{"compound": "ordered GaSe0.75S0.25", "space_group": "#156", "system": "-1% (0001) biaxial strain", "method": "PET-OMat-S+D3(BJ) (machine-learned potential)", "mean atomic volume [Å^3/atom]": 23}
{"compound": "HfSi2 (hafnium disilicide)", "space_group": "#191", "method": "DFT (PBEsol)", "mean atomic volume [Å^3/atom]": 16, "expt.": "HfSi2 (Cmcm): volume 16.23 Å³/atom (diffraction)"}